Simulation summary

ordered Ta₀.₅Nb₀.₅W in F-43m, #216, same cell size and shape as TaW₂Mo by r2SCAN => calculated electronic band gap 0.00 eV
rutile manganese(II) fluoride, +3.6% (001) biaxial strain by SCAN (remark: not the ground state) => calculated electronic band gap 1.68 eV; vs measured: unstrained MnF2 (rutile, P42/mnm): band gap = 9.0 eV
Zr₃GeO₈ in I-42m, #121, [110] axis strained uniaxially by -1% by PBE => calculated electronic band gap 4.03 eV
K₂TaBiO₆ (potassium tantalum bismuth oxide) in P4/mmm, #123, at 4 gigapascals by PBE => calculated electronic band gap 0.00 eV
RePt₃S₆Se₂ in P2/m, #10 by LDA (VWN) => calculated electronic band gap 0.00 eV
BiAuNAs in R3m, #160, at 3 gigapascals by PBEsol => calculated electronic band gap 0.00 eV
ordered InGa₀.₅Al₀.₅O₃ in P-6m2, #187, -1% (11-20) biaxial strain by HSE06@PBE => calculated electronic band gap 3.53 eV
NiZrF₆ (nickel zirconium fluoride) in Fm-3m, #225 by HSE06 => calculated electronic band gap 6.32 eV
TaPtS₄ (tantalum platinum sulfide) in P2/m, #10, at 0.5 gigapascals by r2SCAN+rVV10 => calculated electronic band gap 0.00 eV
GeSi₂ in P-3m1, #164 by revPBE => calculated electronic band gap 0.49 eV
TaO₂F (tantalum dioxyfluoride) in P4/mmm, #123 by GW (G₀W₀@PBE) => calculated electronic band gap 3.00 eV; vs measured: TaO2F (perovskite-type with empty A site, Pm-3m): band gap = 4.1 eV (powder, diffuse reflectance)
AuMn2NiO4 in Pmmm by PBEsol => calculated electronic band gap 0.00 eV
CSi₃O₈ in Fmm2, #42 by PBE => calculated electronic band gap 5.26 eV
Li₂NbAsO₆ in R3, #146 by r2SCAN => calculated electronic band gap 3.27 eV
WSnS₄ (tungsten tin sulfide) in P-6m2, #187, same cell size and shape as WReS₄ by rVV10 => calculated electronic band gap 0.00 eV
B₅N₂P₃ in Imm2, #44 by HSE06@PBE => calculated electronic band gap 1.41 eV
In6GaSb7 in R3m, +1.6% biaxial strain in the (0001) plane, other dimensions held by r2SCAN => calculated electronic band gap 0.00 eV
ordered Ge₀.₅Si₂.₅N₄ in I-4, #82, -0.8% (001) biaxial strain by HSE06@PBE => calculated electronic band gap 5.12 eV
Zn₃SSe₂ in P3m1, #156 by GW (G₀W₀@PBE) => calculated electronic band gap 2.39 eV
SbSeS in C2/m, #12, at 1.5 gigapascals by LAK => calculated electronic band gap 0.95 eV
ordered Sn₀.₅Si₀.₅O₂ in Cc, #9, [100] axis strained uniaxially by -1% by PBE+D3(BJ) => calculated electronic band gap 2.80 eV
ordered Sn₀.₂Si₀.₈C in I-4m2, #119, +3% (100) biaxial strain by r2SCAN+rVV10 => calculated electronic band gap 1.11 eV
Cs₂PdI₆ (cesium palladium iodide) in I4/mmm, #139, +1% biaxial strain in (001), no Poisson relaxation by r2SCAN => calculated electronic band gap 0.44 eV
Cd2Sc2O5 in P-3m1, at 4 GPa by rev-vdW-DF2 => calculated electronic band gap 1.56 eV
intermetallic AuCu₅Sn₆ in P-3m1, #164, at 2 gigapascals by optB88-vdW => calculated electronic band gap 0.00 eV
GeS₂ (germanium disulfide) in P4₂/nmc, #137 by HSE06@PBE => calculated electronic band gap 2.17 eV; vs measured: GeS2 (amorphous): optical gap = 3.07 eV
Au₄PbSnP₄ (gold lead tin phosphide) in Amm2, #38 by r2SCAN+SOC => calculated electronic band gap 0.00 eV
Sb₂Se₂Te in R-3m, #166, +2% biaxial strain in (0001), no Poisson relaxation by PBE+D3(BJ) => calculated electronic band gap 0.18 eV
W₃Co₃GeSi₂ in P-62m, #189 by revTPSS => calculated electronic band gap 0.00 eV
LiAuS₂ (lithium gold sulfide) in C2/c, #15 by PBE => calculated electronic band gap 0.34 eV
Ge4Si5C3 in P3m1 by PBE => calculated electronic band gap 0.00 eV
K₅AuPSb in P6₃mc, #186 by LDA => calculated electronic band gap 0.63 eV